{"formula": "B20 iron monogermanide", "sg": "P2_13", "xc": "rVV10", "net magnetic moment [μB per atom]": 0.52, "experimental value": "saturation moment per atom 0.5 μB (B20, bulk, field-saturated helimagnet)"}
{"formula": "EuCdGeSe4", "sg": "Ama2", "xc": "r2SCAN", "remark": "in its own antiferromagnetic order", "net magnetic moment [μB per atom]": 0.00}
{"formula": "EuF2", "sg": "Fm-3m", "xc": "rVV10", "net magnetic moment [μB per atom]": 2.32}
{"formula": "MnP-type IrSi", "sg": "Pnma", "xc": "PBE", "net magnetic moment [μB per atom]": 0.00}
{"formula": "Cr5B3", "sg": "I4/mcm", "xc": "r2SCAN", "net magnetic moment [μB per atom]": 0.00}
{"formula": "rhombohedral BiFeO3", "sg": "R3c", "xc": "HSE06+D3", "remark": "in its own antiferromagnetic order", "net magnetic moment [μB per atom]": 0.00, "experimental value": "BiFeO3 (perovskite): saturation moment per atom 0.01 μB (in a saturating field, 5 K, weak ferromagnetism of canted antiferromagnet, epitaxial film, SQUID magnetometry)"}
{"formula": "filled skutterudite CeFe4P12", "sg": "Im-3", "xc": "OFR2", "net magnetic moment [μB per atom]": 0.00}
{"formula": "C40 VSi2", "sg": "P6422", "xc": "revPBE+D3", "net magnetic moment [μB per atom]": 0.00}
{"formula": "orthorhombic gadolinium ferrite", "xc": "PBE", "remark": "in its own antiferromagnetic order", "net magnetic moment [μB per atom]": 0.00, "experimental value": "saturation moment per atom 0.0098 μB (orthoferrite, in a saturating field, weak ferromagnetic moment of canted antiferromagnet)"}
{"formula": "EuZn2P2", "sg": "P-3m1", "xc": "revPBE", "net magnetic moment [μB per atom]": 1.40, "experimental value": "saturation moment per atom 1.4 μB (trigonal anti-La2O3 (CaAl2Si2) type, single crystal, in a saturating field, magnetisation versus field)"}
{"formula": "C1b MnPtSn", "xc": "PBEsol", "net magnetic moment [μB per atom]": 1.18, "experimental value": "saturation moment per atom 1.14 μB (C1b)"}
{"formula": "EuIr2Si2", "sg": "I4/mmm", "xc": "LAK", "net magnetic moment [μB per atom]": 1.38}
{"formula": "alpha-manganous sulfate", "xc": "AM05", "remark": "in its own antiferromagnetic order", "net magnetic moment [μB per atom]": 0.00}
{"formula": "YGa", "sg": "Cmcm", "xc": "r2SCAN", "net magnetic moment [μB per atom]": 0.13}
{"formula": "L21 Ni2HfGa", "xc": "revPBE+D3", "net magnetic moment [μB per atom]": 0.00}
{"formula": "MnWO4", "sg": "P2/c", "xc": "r²SCAN0", "remark": "in its own antiferromagnetic order", "net magnetic moment [μB per atom]": 0.00}
{"formula": "GaMo4S8", "sg": "F-43m", "xc": "r²SCAN+D3", "net magnetic moment [μB per atom]": 0.08}
{"formula": "L10 FePt", "sg": "P4/mmm", "xc": "MS2", "remark": "in its own antiferromagnetic order", "net magnetic moment [μB per atom]": 0.00, "experimental value": "net moment 1.7 μB/atom"}
{"formula": "pyrite-type rhodium diselenide", "sg": "Pa-3", "xc": "PBE+D3", "net magnetic moment [μB per atom]": 0.00}
{"formula": "blue bronze K3Mo10O30", "xc": "BEEF-vdW", "net magnetic moment [μB per atom]": 0.00}
{"formula": "spinel cadmium selenochromite", "xc": "PBEsol", "net magnetic moment [μB per atom]": 0.86, "experimental value": "saturation moment per atom 0.857 μB (extrapolated to 0 K)"}
{"formula": "Heusler Ni2VSn", "xc": "PBE", "remark": "in its own antiferromagnetic order", "net magnetic moment [μB per atom]": 0.00}
{"formula": "C15 ZrZn2", "xc": "PBE", "net magnetic moment [μB per atom]": 0.29, "experimental value": "saturation moment per atom 0.0567 μB (cubic Laves C15, extrapolated to zero temperature and zero field)"}
{"formula": "Heusler Fe2VSn", "xc": "optB86b-vdW", "remark": "in its own antiferromagnetic order", "net magnetic moment [μB per atom]": 0.00}
{"formula": "C15 HfZn2", "sg": "Fd-3m", "xc": "rev-vdW-DF2", "net magnetic moment [μB per atom]": 0.21}
{"formula": "Cu12Sb4S13", "sg": "I-43m", "xc": "r²SCAN-L", "net magnetic moment [μB per atom]": 0.00}
{"formula": "K2NiF4-type SRO214", "xc": "SCAN", "net magnetic moment [μB per atom]": 0.29}
{"formula": "B2 LuIr", "sg": "Pm-3m", "xc": "HSE06", "net magnetic moment [μB per atom]": 0.00}
{"formula": "BaEu2ZnO5", "sg": "Pnma", "xc": "B3LYP", "remark": "in its own antiferromagnetic order", "net magnetic moment [μB per atom]": 0.00}
{"formula": "PbO-type ferrous telluride", "xc": "r²SCAN+D3", "remark": "D3 may have made this false; in its own antiferromagnetic order", "net magnetic moment [μB per atom]": 0.00}
{"formula": "manganocolumbite (manganese(II) niobate)", "xc": "HSEsol", "remark": "in its own antiferromagnetic order", "net magnetic moment [μB per atom]": 0.00}
{"formula": "CuAl2-type dimanganese boride", "xc": "AM05", "net magnetic moment [μB per atom]": 0.00}